Compound & Space group & Case & measured & Theory & Remark & Result \\
\hline
orthorhombic lanthanum copper oxide (LaCuO$_{3}$) & Pbcm, orthorhombic & (110)-oriented surface, slab thickness = 7.6 Å & - & SevenNet-l3i5 (machine-learned potential) & - & surface energy 1.0 J/m2 \\
trigonal Hf$_{3}$S$_{4}$Se$_{2}$ & P31m, trigonal & neutral sulfur-on-selenium antisite defect, vs. pure elements, 27 atoms/cell & - & DFT (LDA) & doubtful: it includes the strain energy of another functional's geometry & E$_{form}$ -0.5 eV \\
tetragonal yttrium gallium oxide (Y$_{4}$Ga$_{2}$O) & I4/mmm, tetragonal & (100)-oriented surface, slab thickness = 11.2 Å & - & r2SCAN+D3(BJ) & - & surface energy 1.3 J/m2 \\
orthorhombic titanium tungsten niobium oxide (TiW$_{2}$NbO$_{8}$) & Pmmm, orthorhombic & - & - & DFT (r2SCAN) & - & near-Fermi-level density of states (DOS, window half-width ≈ 0.4 eV) 0.474 states/eV per atom \\
monoclinic NiC$_{2}$N$_{2}$S$_{2}$ & C2/m, monoclinic & - & volume = 15.96 Å³/atom (2 K, diffraction) & BEEF-vdW & - & volume 17 Å^3/atom \\
orthorhombic ScTaCo$_{2}$Bi$_{2}$ intermetallic & Pmn2$_{1}$, orthorhombic & (100)-oriented surface, slab thickness = 6.4 Å & - & HISS+SOC & - & electron affinity (EA) 3.7 eV \\
AgCu4In & F-43m & neutral Ag vacancy, 24-atom cell & - & HSEsol & - & near-Fermi-level density of states (DOS, window half-width ≈ 0.4 eV) 0.287 states/eV per atom \\
rhombohedral Te$_{2}$Se & R3m, rhombohedral & bismuth on the selenium site, on 1 of 16 sublattice sites & - & r2SCAN+D3(BJ) & - & unit-cell parameter a 4.069 Å; lattice constant c 19.54 Å; mean distance between the dopant and its 3 nearest neighbours 3.049 Å; ΔV$_{atom}$/V$_{atom}$ 0.131 % \\
monoclinic platinum niobium telluride (PtNb$_{2}$Te$_{6}$) & C2/m, monoclinic & - & - & rVV10 & without LO-TO splitting & highest phonon wavenumber at q = 0 (without LO–TO splitting) 225 cm⁻¹ \\
monoclinic magnesium cadmium mercury telluride (MgCd$_{4}$HgTe$_{6}$) & Cm, monoclinic & phosphorus on the tellurium site (site 1 of 6), on 1 of 18 sublattice sites & - & DFT (r2SCAN) & - & unit-cell parameter a 15.24 Å; b lattice parameter 4.584 Å; lattice constant c 13.07 Å; mean distance between the dopant and its 4 nearest neighbours 2.504 Å; ΔV$_{atom}$/V$_{atom}$ -1.926 % \\
monoclinic Li$_{2}$In$_{2}$SiS$_{6}$ & Cc, monoclinic & neutral indium-on-lithium antisite defect (site 2 of 2), vs. pure elements, 44 atoms/cell & - & DFT (PBEsol) & - & E$_{form}$ 2.5 eV \\
Mg2AgAlS4 & I-42m & (100) surface, 14.2 Å film & - & hybrid DFT (HSE06) & - & computed band gap E$_{g}$ 2.5 eV \\